{"compound": "pyrite-type MgO2", "system": "(001) biaxial strain, ε = -1%", "measured": "MgO2 (Pa-3): optical gap = 4.41 eV (nanostructure, UV-Vis absorption)", "method": "GW (G0W0 from HSE06)", "computed smallest direct gap [eV]": 8.601}
{"compound": "K2NiF4-type Ba2SnO4", "system": "+1.5% shear deformation between [001] and [100]", "method": "HSE06", "computed smallest direct gap [eV]": 4.806, "E(ε) − E(0) [meV/atom]": 0.529, "τ [GPa]": 0.692}
{"compound": "Rb2HOBr", "space_group": "P21/m, #11", "system": "+1% strain along [001], no Poisson relaxation", "method": "PBEsol+D3(BJ)", "computed smallest direct gap [eV]": 3.367}
{"compound": "RbNaI2O6", "space_group": "Pm", "method": "PBEsol", "computed smallest direct gap [eV]": 2.139}
{"compound": "BeOsGe", "space_group": "I4mm, #107", "method": "HSE06", "computed smallest direct gap [eV]": 2.221}
{"compound": "Zn5S2SeTe2", "space_group": "R3m, #160", "system": "uniaxial [1-100] strain of +1.5%", "method": "GW (G0W0 from PBEsol)", "computed smallest direct gap [eV]": 1.146}
{"compound": "Cd2P2O7", "space_group": "C2/m, #12", "method": "r2SCANh", "computed smallest direct gap [eV]": 5.294}
{"compound": "GeTiO4", "space_group": "Pmma, #51", "system": "using the HfTiO4 cell parameters", "method": "revTPSS", "computed smallest direct gap [eV]": 2.122}
{"compound": "Al5P2As3", "space_group": "I-4m2, #119", "system": "(110) biaxial strain, ε = +1%", "method": "MGGAC", "computed smallest direct gap [eV]": 2.369}
{"compound": "Na3TeH", "space_group": "Pm-3m, #221", "method": "HSE12", "computed smallest direct gap [eV]": 4.036}
{"compound": "SrTiO3", "space_group": "R-3", "system": "+1.5% biaxial strain in the (10-10) plane", "measured": "unstrained SrTiO3 (cubic perovskite, Pm-3m): smallest direct gap = 3.77 eV (single crystal, 300 K, spectroscopic ellipsometry)", "method": "rSCAN", "computed smallest direct gap [eV]": 4.077}
{"compound": "In2GaAlP4", "space_group": "Cm, #8", "method": "r2SCAN", "computed smallest direct gap [eV]": 1.550}